Simulation summary

Q: What does r2SCAN+rVV10, for its lowest face give for trigonal As32 Na1 Sc36 Te8 (P3m1)?
A: The E_surf is 0.23 J m⁻² and the WF is 4.49 eV.

Task: estimate the hybrid DFT (HSE06) result for monoclinic Al2 Ca3 Li2 Mg2 N6 (P21/c).
Answer: calculated minimum direct energy gap 3.85 eV

Task: estimate the r2SCAN+rVV10 result for rhombohedral K7 S18 Sc15 (R-3).
Answer: volume per atom 25.5 A^3/atom

Q: What does r2SCAN+rVV10 give for monoclinic Bi1 Nb2 S4 (C2/m)?
A: The bulk modulus B0 is 66 GPa.

Q: What does DFT (r2SCAN) give for the (221) face of β-W-type Nb3In?
A: The work function is 3.94 eV.

Task: estimate the DFT (r2SCAN) result for orthorhombic N1 Nd3 S3 (Pnma).
Answer: volume per atom 23.3 A^3/atom

Q: What does DFT (r2SCAN) give for trigonal As1 Cs1 Sc2 Te3 Th1 (P-3m1)?
A: The E_f is -1.45 eV per atom.

Q: What does r2SCAN+rVV10 give for orthorhombic Ag1 Rb1 S3 U1 (Cmcm)?
A: The E_f is -1.40 eV per atom.

Task: estimate the DFT (r2SCAN) result for rhombohedral B2 La1 O6 Sc1 (R-3).
Answer: net magnetization 0.00 μB/atom

Q: What does r2SCAN+rVV10 give for Sr3Pd2B2ON2 (I4/mmm)?
A: The E_f is -1.41 eV per atom.

Q: What does DFT (r2SCAN) give for monoclinic Ba3 Cs2 Mo3 O20 Re2 (Cc)?
A: The volume per atom is 18.2 A^3/atom.

Q: What does DFT (r2SCAN) give for monoclinic Ag2 Al1 Ti1 (P2/m)?
A: The largest site-resolved magnetic moment is 0.72 μB, the μ0M is 0.00 T, the modulus of the electron spin polarization P(EF) is 0.00 % and the ferromagnetic stabilization energy relative to the lowest competing magnetic order is -18 meV per magnetic atom.

Task: estimate the DFT (r2SCAN) result for rhombohedral Hf2 Lu1 N2 (R-3m).
Answer: shear modulus G 135 GPa and Young's modulus 328 GPa

Q: What does DFT (r2SCAN) give for orthorhombic Ba2 Cs1 Hf2 O12 Rb1 Ta2 (Pmma)?
A: The volume per atom is 15.3 A^3/atom.

Task: estimate the DFT (r2SCAN) result for LaAgO3 (Pbcm).
Answer: E_f -1.99 eV per atom

Q: What does DFT (r2SCAN) give for tetragonal Ca1 Li4 O1 (I4/mmm)?
A: The mass density is 1.25 g/cm3, the decomposition energy (negative if stable) is 28 meV per atom, the cohesive energy (E_coh) is 2.92 eV per atom and the DOS at EF is 0.33 per eV per atom.

Q: What does DFT (r2SCAN) give for Zn2SiO4-III (Pnma)?
A: The elongation of the equilibrium morphology is 1.1, the flatness of the Wulff construction is 1.02, the dominant facet family's share of the equilibrium crystal shape (ECS) area is 47 %, the average surface energy γ_avg of the Wulff particle is 0.86 J m⁻², the E_form (5 nm NP) is -2.155 eV per atom and the particle sphericity from the Wulff construction is 0.85.

Q: What does DFT (r2SCAN) give for orthorhombic Ca2 P1 Pt8 (Amm2)?
A: The net magnetization is 0.00 μB/atom.

Task: estimate the DFT (r2SCAN) result for ThCo3 (P21/m).
Answer: largest site-resolved magnetic moment 1.81 μB, μ0M 0.00 T, modulus of the electron spin polarization P(EF) 0.00 % and ferromagnetic stabilization energy relative to the lowest competing magnetic order -27 meV per magnetic atom

Task: estimate the r2SCAN+rVV10 result for tetragonal Ge1 P4 Si1 Zn2 (I-4).
Answer: shear modulus G 57 GPa and Young's modulus 142 GPa

Q: What does DFT (r2SCAN) give for the (10-10) face of hexagonal Ba3 Ge2 Sr1 (P-62m)?
A: The r2SCAN E_ads(NH3, molecular) is -0.60 eV.

Q: What does hybrid DFT (HSE06) give for monoclinic As1 Be1 Cs4 Ga3 O16 Ti3 (P21)?
A: The calculated E_gap with SO coupling is 5.59 eV, the mass density is 4.02 g/cm3 and the decomposition energy (negative if stable) is 15 meV per atom.

Task: estimate the DFT (r2SCAN) result for LaAlO3 (I4/mcm).
Answer: net magnetization 0.00 μB/atom

Task: estimate the DFT (r2SCAN) result for the (041) face of monoclinic Ni1 Y1 Zn11 (C2/m) (spin polarization neglected).
Answer: surface energy 1.27 J m⁻²

Q: What does DFT (r2SCAN) give for monoclinic As4 Au19 P16 Pb1 Pd1 Tl9 (Pm)?
A: The shear modulus G is 24 GPa and the Young's modulus is 66 GPa.

Task: estimate the DFT (r2SCAN) result for tetragonal Cu2 Na1 Si2 (I4/mmm).
Answer: bulk modulus B0 87 GPa

Q: What does SCAN give for orthorhombic Al1 Ba3 O1 (Imma)?
A: The volume per atom is 32.5 A^3/atom.

Q: What does hybrid DFT (HSE06) give for the neutral O vacancy in rhombohedral Ag1 Al1 Be2 O4 (R-3m)?
A: The change in net magnetic moment per vacancy is 0.00 μB.

Experimentally, Cl1 Tl1 (Pm-3m) has a volume of 29.68 Å³/atom (diffraction).
Task: estimate the r2SCAN+rVV10 result for orthorhombic Cl1 Tl1 (Cmcm).
Answer: volume per atom 29.4 A^3/atom

Q: What does DFT (r2SCAN) give for cubic In1 Pt4 Sm1 (F-43m)?
A: The mass density is 15.67 g/cm3, the decomposition energy (negative if stable) is -4 meV per atom and the DOS at EF is 0.56 per eV per atom.

Task: estimate the DFT (r2SCAN) result for trigonal Ge2 Hf1 N4 (P-3m1).
Answer: mass density 7.42 g/cm3, decomposition energy (negative if stable) 68 meV per atom and cohesive energy (E_coh) 5.42 eV per atom

Q: What does DFT (r2SCAN) give for the (110) face of orthorhombic Ir1 O4 P1 (Cmcm)?
A: The surface energy is 1.70 J m⁻².